Benchmark for C10Cl8 (P21/c)

### Volume
| source | value | notes |
|---|---|---|
| r2SCAN+D4 | 18.17 Å³/atom | calculated |
| rVV10 | 17.75 Å³/atom | calculated |
| LDA | 16.63 Å³/atom | calculated |
| r2SCAN+D3(BJ) | 18.07 Å³/atom | calculated |
| vdW-DF3-opt2 | 17.48 Å³/atom | calculated |
| PET-MAD-S 1.6+D3(BJ) (machine-learned potential) | 18.25 Å³/atom | calculated |
| r2SCAN+D3(BJ)-ATM | 18.26 Å³/atom | calculated |
| PBEsol+D3(BJ) | 16.17 Å³/atom | calculated |
| HSE06+D3 | 19.34 Å³/atom | calculated |
| measured | 17.53 Å³/atom | 100 K, diffraction |